DFT results

MgSe$_{2}$Zn in P$\bar{6}$m2, under uniaxial strain of +1% in the [0001] direction by GGA-PBEsol -> atomic volume 23 Å^3/atom
L12 Ni3Fe in Pm-3m by EAM (force field) -> atomic volume 10 Å^3/atom; vs expt.: volume 11.14 Å³/atom (diffraction)